Calculated properties

MnNiO2 (P2/m) by LAK -> mean atomic volume 10.3 Å³/atom
K2Ca2AsSb (P4mm) by PET-OMAD-S (machine-learned potential) -> mean atomic volume 35.1 Å³/atom
PdCo₄Fe₅ (#83), -1.6% strain applied along the [110] axis by DFT-PBEsol -> mean atomic volume 11.4 Å³/atom
Cu2AlN2I (I-4m2) by BLYP -> mean atomic volume 15.0 Å³/atom
wurtzite GaN (P63mc), +2.4% uniaxial strain along [1-100] by Stillinger-Weber (force field) -> mean atomic volume 11.6 Å³/atom [experiment: unstrained GaN (P63mc): volume = 11.52 Å³/atom (diffraction)]
Al₃GaZn₂O₈ (#8) by DFT-PBE -> mean atomic volume 10.4 Å³/atom
Al₂Ga₄SbPAs₄ (#5) by GFN1-xTB (tight binding) -> mean atomic volume 23.7 Å³/atom
HgCdS₂ (#187) by DFT (LDA) -> mean atomic volume 26.2 Å³/atom
Ge3Si3N8 (P3), +2% biaxial strain in the (11-20) plane by PET-OMAD-S (machine-learned potential) -> mean atomic volume 11.7 Å³/atom
cubic perovskite TiPbO₃ by PBE+rVV10L -> mean atomic volume 12.4 Å³/atom [experiment: TiPbO3 (P4mm): volume = 12.67 Å³/atom (158 K, diffraction)]
O3-CoNaO₂ (#166) by CHGNet 0.3.0 (machine-learned potential) -> mean atomic volume 9.8 Å³/atom
InGa3Se4 (P3m1) by PET-MAD-S 1.6+D3(BJ) (machine-learned potential) -> mean atomic volume 25.5 Å³/atom
TiCuRbN₂ (#115), -3% strain applied along the [100] axis by PET-MAD-S 1.6 (machine-learned potential) -> mean atomic volume 16.6 Å³/atom
Mg₂Zr (#227) by MACE-MPA-0 (machine-learned potential) -> mean atomic volume 22.4 Å³/atom
PdSbI (#29) by rev-vdW-DF2 -> mean atomic volume 27.0 Å³/atom
ZnTe by DFT-r2SCAN -> mean atomic volume 28.3 Å³/atom [experiment: volume = 28.22 Å³/atom (diffraction)]
Ni₂GdB₂C (#139) by PET-OMat-S (machine-learned potential) -> mean atomic volume 11.0 Å³/atom
WMo₃S₈ (#25), under biaxial strain of +0.8% in the (010) plane by GFN1-xTB (tight binding) (remark: doubtful: it relaxed to a cell whose proportions differ from the given one's by over 8%) -> mean atomic volume 17.8 Å³/atom
Ga₂CuAgSe₄ (#82), at a pressure of 6 GPa by PET-OMAD-S (machine-learned potential) -> mean atomic volume 21.1 Å³/atom
Pd₂CaAs₂ (#139), under biaxial strain of +1% in the (001) plane by SevenNet-l3i5 (machine-learned potential) -> mean atomic volume 19.6 Å³/atom
PtTe (Fm-3m) by PET-OMat-S (machine-learned potential) -> mean atomic volume 21.7 Å³/atom [experiment: PtTe (P63/mmc): volume = 19.93 Å³/atom (diffraction)]
Ni₈CAs (#123) by DFT-PBEsol -> mean atomic volume 12.4 Å³/atom
ZrSSe (#160) by GFN1-xTB (tight binding) (remark: doubtful: it relaxed to a cell whose proportions differ from the given one's by over 8%) -> mean atomic volume 22.3 Å³/atom
Mo by DFT-r2SCAN -> mean atomic volume 15.7 Å³/atom [experiment: volume = 15.57 Å³/atom (diffraction)]
Y3GaN4 (R-3m) by vdW-DF-cx -> mean atomic volume 13.3 Å³/atom
MoTaCN (#25) by DFT-PBEsol -> mean atomic volume 10.5 Å³/atom
Sn₂Co₃S₂ (#166), non-spin-polarized by DFT-PBEsol -> mean atomic volume 14.9 Å³/atom [experiment: Sn2Co3S2 (R-3m): volume = 15.54 Å³/atom (diffraction)]
Bi2SbS3 (P-3m1), at 1 GPa by DFT (LDA) -> mean atomic volume 22.7 Å³/atom
NiSi (Pmmn) by DFT-PBE -> mean atomic volume 11.7 Å³/atom [experiment: NiSi (Pnma): volume = 12.10 Å³/atom (diffraction)]
Al₃GaSc₂N₆ (#8), under biaxial strain of -2% in the (100) plane by DFT-PBE -> mean atomic volume 9.5 Å³/atom
CuLaOSe (#129), under biaxial strain of +3% in the (001) plane by DFT-PBEsol -> mean atomic volume 17.8 Å³/atom [experiment: unstrained CuLaOSe (P4/nmm): volume = 18.19 Å³/atom (diffraction)]
VWHfC₃ (#156) by PET-OMat-S (machine-learned potential) -> mean atomic volume 10.6 Å³/atom